Calculated properties

r²SCAN predicts that Ca2Fe2IrO8 [No. 5] has a cell volume per atom of 12.4 Å^3/atom.

r²SCAN gives SrRuH3 [No. 221] a largest atom-resolved magnetic moment of 0.48 μB, a magnetisation μ_0M of 0.18 T, a magnitude of the spin polarisation P at the Fermi energy of 31 % and a ferromagnetic stabilization energy relative to the lowest competing magnetic order of 1 meV per magnetic atom.

r²SCAN predicts that V2CoB6 [No. 166] has a net magnetic moment μ of 0.00 μB per atom.

HSE06 predicts that La2TaSbO8 [No. 3] has a computed E_g of 5.09 eV.

r²SCAN predicts that ThRhIn [Pnma] has a cell volume per atom of 22.6 Å^3/atom.

r²SCAN+U gives NaGeVSiO6 [No. 5] a largest atom-resolved magnetic moment of 1.53 μB, a magnetisation μ_0M of 0.00 T and a ferromagnetic stabilization energy relative to the lowest competing magnetic order of -4 meV per magnetic atom.

rev-vdW-DF2 predicts that Na2RhH2 [I4/mmm] has a density ρ of 3.86 g/cm^3, a ΔE vs. competing phases of 158 meV/atom and a density of states at the Fermi energy of 0.31 per eV per atom.

r²SCAN gives Ca3Ag2Si4 [No. 55] a net magnetic moment μ of 0.00 μB per atom.

r²SCAN+rVV10 gives NaTlS [No. 166] a cell volume per atom of 27.0 Å^3/atom.

r²SCAN gives BaGaPbH [No. 156] a density ρ of 6.83 g/cm^3, a ΔE vs. competing phases of 25 meV/atom and a density of states at the Fermi energy of 0.00 per eV per atom.

r²SCAN gives HoAu3 [P63/mmc] a heat of formation of -0.75 eV/atom.

r²SCAN predicts that Rh2O3(II)-type aluminium oxide has a net magnetic moment μ of 0.00 μB per atom.

optB86b-vdW gives LiReO4 [Cmcm] a density ρ of 5.36 g/cm^3 and a ΔE vs. competing phases of 5 meV/atom. As measured, LiReO4 (P-1) has a density of 4.81 g/cm³.

r²SCAN gives NaYMn2O6 [No. 155] a net magnetic moment μ of 0.00 μB per atom.

r²SCAN predicts that Li2Fe2OSe3 [No. 7] has a net magnetic moment μ of 0.00 μB per atom.

PBE gives KPbLuF6 [No. 159] a computed E_g of 4.77 eV.

PBE predicts that barium manganese niobate [No. 164] has a largest atom-resolved magnetic moment of 4.07 μB, a magnetisation μ_0M of 0.00 T and a ferromagnetic stabilization energy relative to the lowest competing magnetic order of -12 meV per magnetic atom. Experimentally, Ba3MnNb2O9 (P-3m1) has an ordered moment of 4.91 μB (for Mn, 1.5 K, neutron powder diffraction) and a saturation moment per atom of 0.3267 μB (polycrystal, in a saturating field, 1.5 K, dc magnetization up to 35 T).

PBE predicts that HoTiSi [No. 129] has a heat of formation of -0.66 eV/atom.

r²SCAN predicts that La9Ni2Sb3As6 [P-3m1] has a bulk modulus B of 73 GPa.

r²SCAN gives Fe7Ni [No. 229] a computed E_g of 0.00 eV.

r²SCAN gives Cs2KCuF6 [No. 225] a density ρ of 4.47 g/cm^3, a ΔE vs. competing phases of -43 meV/atom and a cohesive energy of the solid of 3.74 eV/atom.

r²SCAN gives Li2MgTa2O7 [No. 2] a computed E_g^dir of 4.69 eV.

r²SCAN+rVV10 gives Pb3(PO4)2 [C2] a computed E_g^dir of 4.07 eV.

r²SCAN+U gives MgVSi2O6 [No. 146] a largest atom-resolved magnetic moment of 2.22 μB, a magnetisation μ_0M of 0.00 T and a ferromagnetic stabilization energy relative to the lowest competing magnetic order of -3 meV per magnetic atom.